## hexagonal Ag3 As1 Ca3 Sb2 (P-62m)
PET-OMAD-S+D3(BJ) (machine-learned potential) results
incompressibility: 67 GPa

## monoclinic CoGe
optB86b-vdW results
mean density of states in a window of roughly ±0.2 eV centred on E_F: 0.570 states/eV per atom

## β-Si3N4
PBE+D3 results
V/N: 10.5 Å³ per atom
experiment: volume = 10.42 Å³/atom (diffraction)

## monoclinic Ag1 Al1 (P2/m), (100)-oriented surface, 13.5 Å film
PBE results
surface energy γ: 0.87 J/m2

## orthorhombic Fe1 Ni1 Pd1 Pt1 (Pmmm)
PBEsol results
mean density of states in a window of roughly ±0.4 eV centred on E_F: 0.984 states/eV per atom
spin polarization near the Fermi level: -53.60 %
largest local magnetic moment (spin contribution): 3.123 μB

## alpha-AgF2 (Pbca), sheet, 2 layers
PBE+D3(BJ) results
mean nearest-neighbour (NN) spacing: 2.089 Å
vertical distance between the top and bottom atoms: 4.468 Å
mean interlayer spacing ⟨d⟩: 3.013 Å

## Zr4RuPt3Si4 (Pm), Sb substituting for Si (site 2 of 4), 1 in 8
PBE results
substitutional energy: 1.35 eV

## LaIrP (I41md), As substituting for P, 1 in 10
PET-MAD-S 1.6 (machine-learned potential) results
substitutional energy: 0.46 eV

## wurtzite AlAs, (11-20)-oriented surface, 12.1 Å film
PBEsol results
surface energy γ: 0.74 J/m2

## MoRe3S4Te4 (R3m), neutral Mo-on-Te antisite (next to 3 Re), 48-atom cell
PBEsol results
mean density of states in a window of roughly ±0.4 eV centred on E_F: 0.283 states/eV per atom

## HfTiV2O8 (P1)
WC results
remark: doubtful
mean density of states in a window of roughly ±0.4 eV centred on E_F: 0.394 states/eV per atom
spin polarization near the Fermi level: 97.97 %
largest local magnetic moment (spin contribution): 1.091 μB
mixing energy relative to HfVO4 and TiVO4 in the Pc structure: 19.24 meV atom⁻¹

## Cd2YZn5O8 (P1), far pair
SevenNet-0+D3(BJ) (machine-learned potential) results
energy of the pair relative to the two isolated defects: 0.901 eV

## In, (001) film, about 13 Å thick
PBE results
remark: doubtful
mean density of states in a window of roughly ±0.2 eV centred on E_F: 0.650 states/eV per atom

## rhombohedral Ga1 Ge1 Te1 (R-3m), sheet, 2 layers
SevenNet-0+D3(BJ) (machine-learned potential) results
energy of cleavage: 0.30 J/m2

## baddeleyite-type TiO2 (P21/c), Nb substituting for Ti, 25% Nb
PBE results
cell length a: 4.914 Å
b lattice parameter: 4.954 Å
lattice constant c: 5.129 Å
average distance from the dopant site to its 7 nearest neighbors: 2.061 Å
atomic volume change ΔΩ/Ω_0: 2.525 %

## Si3GeSn2 (Imm2), (100) surface, 8.2 Å film, hydrogen-capped
LDA results
remark: doubtful: it includes the strain energy of another functional's geometry
γ (relative to bulk and molecular H2): 0.201 J/m2

## tetragonal Li2 O5 Si1 Zr1 (P4/nmm)
revTPSS results
remark: doubtful: it includes the strain energy of another functional's geometry
formation enthalpy: -2.82 eV per atom

## trigonal Al2 As1 Sb1 (P3m1)
PET-OMAD-S (machine-learned potential) results
remark: without LO-TO splitting
highest optical phonon frequency at Γ: 344 1/cm

## monoclinic As5 P3 Zr4 (Pm)
PBEsol results
mean density of states in a window of roughly ±0.4 eV centred on E_F: 0.185 states/eV per atom
mixing energy relative to ZrAs2 and ZrP2 in the Pnma structure: 12.29 meV atom⁻¹

## monoclinic S5 Se1 W3 (Cm), sheet, 2 layers
PBE results
hole conductivity effective mass (directional harmonic mean): 1.033 m_0

## hexagonal LaCl3 (P63/m), (0001) surface, 10.8 Å film
HSE06 results
calculated E_g: 5.66 eV
experiment: bulk LaCl3 (P63/m): band gap = 7.0 eV

## trigonal Al1 Ga1 N2 (P3m1), Al(i)^{×} center, 36-atom cell
PBEsol results
total spin moment per cell: 1 μB
largest local magnetic moment (spin contribution): 0.212 μB

## hausmannite (Mn3O4), Zn(Mn) center (site 1 of 2), 8.33% Zn
PBE results
remark: not the ground state
total spin moment per cell: 47 μB
largest local magnetic moment (spin contribution): 3.779 μB

## GeBiSbTe4 (R3m), sheet, 1 layer
rev-vdW-DF2 results
remark: doubtful
VBM depth below vacuum: 5.37 eV